First-principles data

rhombohedral Tl3SbS3 in R3m, no. 160 / an optimally tuned hybrid with spin-orbit coupling / calculated band gap 1.6 eV [expt.: band gap 1.78 eV (optical spectroscopy)]
rhombohedral Sr2La2CoW2O12 in R-3m, no. 166 / r2SCAN+U / calculated band gap 2.3 eV
Y3Pt2AgIn3 in P-62m / r2SCAN meta-GGA / calculated band gap 0.0 eV
orthorhombic cesium chromium tribromide (CsCrBr3) in Cmcm, no. 63 / HSE06 hybrid DFT / calculated band gap 2.3 eV
Ba2CuAuO2 in R-3m / HSE06 hybrid DFT / calculated band gap 2.5 eV
cubic Cs2HgGeF6 in Fm-3m, no. 225 / r2SCAN meta-GGA / calculated band gap 4.6 eV
CaCdB2O5 in P21/c / r2SCANh / calculated band gap 4.7 eV
rhombohedral Sr3Ho4O9 in R3, no. 146 / r2SCAN meta-GGA (remark: 4f levels left out) / calculated band gap 4.2 eV
orthorhombic ZrTaN3 in Pnma, no. 62 / DD-r2SCANH with spin-orbit coupling / calculated band gap 1.9 eV
orthorhombic Ge2Te3 in Fdd2, no. 43 / HSE06 hybrid DFT / calculated band gap 1.7 eV
tetragonal calcium titanium oxide / r2SCANh / calculated band gap 3.6 eV [expt.: CaTiO3 (orthorhombic, Pnma): band gap 3.6 eV]
orthorhombic HfSnSe2S in Pmn2_1, no. 31 / HSE06+D3 / calculated band gap 1.1 eV
tetragonal Sr2As in I4/mmm, no. 139 / r2SCAN meta-GGA / calculated band gap 0.0 eV
BiNi3O6 in Cmcm / HSE06 hybrid DFT / calculated band gap 1.0 eV
tetragonal Ba2LaInO5 in P-42m, no. 111 / HSE06 hybrid DFT / calculated band gap 2.9 eV
tetragonal Zn2SnGeN4 in P-42m, no. 111 / r2SCAN meta-GGA / calculated band gap 0.9 eV